Simulation summary

We ran DFT (r2SCAN) on Zr3TiCo4Ni4Zn4 (I-42m) and found that its formation energy is -0.29 eV/atom.

When Pd4AuIn (0 1 0) (C2/m) (slab thickness = 3.9 Å) is calculated with DFT (PBEsol), the surface formation energy is 1.69 J m⁻².

We ran MS2 on a neutral missing Co atom (V_Co) in YCo2P2 (P-3m1) (30-atom host supercell) and found that its density of states N(E) averaged over approximately EF ± 0.4 eV is 0.665 states/eV per atom.

When the (100) surface of Zn5S4Se (I-4m2) (7.7 Å film) is calculated with vdW-DF2, the E_vac − E_VBM is 6.19 eV.

We ran DFT (r2SCAN) on a neutral Zn-on-Y antisite in Y2Co3ZnGe4 (P-4m2) (30-atom cell) and found that its mean radial displacement of the defect's first coordination shell (positive outward) is 0.003 Å and its max. displacement of host atoms is 0.129 Å.

We ran r²SCAN+D4 on a Zn-on-Cu substitution (Zn_Cu) in Cu2B2SSe3 (C2) (substituted fraction x = 1/8) and found that its ΔE_sub is 1.37 eV.

When V2CrB6 (10-10) (P6/mmm) (slab thickness = 4.4 Å) is calculated with DFT (r2SCAN) (remark: doubtful: it includes the strain energy of another functional's geometry), the surface formation energy is 3.33 J m⁻².

We ran DFT (PBEsol) on the (110) surface of RaF2 (Fm-3m) (9.0 Å film) and found that its electron affinity is 0.96 eV.

When B substituting for P (site 1 of 2) in La5P4S (C2/m) (1 in 12) is calculated with DFT (PBEsol), the density of states N(E) averaged over approximately EF ± 0.4 eV is 0.340 states/eV per atom.

When a Lu-on-Y substitution (Lu_Y) (6-fold site) in Y8CP3Se3 (R-3m) (substituted fraction x = 1/16) is calculated with DFT (PBEsol), the density of states N(E) averaged over approximately EF ± 0.4 eV is 0.485 states/eV per atom.

When Sc6Sb3AsSe2 (C2/m) is calculated with PET-OMat-S (machine-learned potential), the volume is 23.0 Å³ per atom.

We ran DFT (r2SCAN) on a Bi-on-Si substitution (Bi_Si) in Cu2SiS3 (Cmc2_1) (substituted fraction x = 1/6) and found that its calculated maximum gap around the Fermi energy is 1.397 eV and its calculated E_LUMO − E_HOMO is 0.000 eV. In experiments on undoped Cu2SiS3 (Cc), the band gap is 2.56 eV (powder).